Compound	Symmetry	Functional	Remark	E_form [eV per atom]	measured
InSn	P6_3/mmc, No. 194	MACE-MPA-0 (machine-learned potential)	doubtful: it relaxed to a cell whose proportions differ from the given one's by over 8%	0.10	-
Ti8Si5Ge3	Pm, No. 6	GGA-PBEsol	-	-0.59	-
TiTaNb2N4	P3m1, No. 156	PET-MAD-S 1.6 (machine-learned potential)	-	-1.49	-
Rb2BrI	P4/mmm, No. 123	GGA-PBE	-	-1.67	-
Li4Zn4AsP3	P-43m	GGA-PBE	-	-0.56	-
Ta3V3GaGe	R3, No. 146	GGA-PBE	-	-0.16	-
RbAu3S2	C2/m, No. 12	RPBE	doubtful: it includes the strain energy of another functional's geometry	-0.26	-
ZrSSe	P2_1/m, No. 11	optB88-vdW	-	-1.62	-
Ni3Cu3Al2	Pmm2	GGA-PBEsol	-	-0.33	-
Ta5NbN6	Cm, No. 8	PET-MAD-S 1.6 (machine-learned potential)	-	-1.30	-
rock-salt ZnS	Fm-3m	GGA-PBE	-	-0.49	ZnS (F-43m): formation enthalpy -206 kJ/mol (298 K, thermochemical tables)
Hf3ZrN4	Pm-3m, No. 221	GGA-PBEsol	-	-1.91	-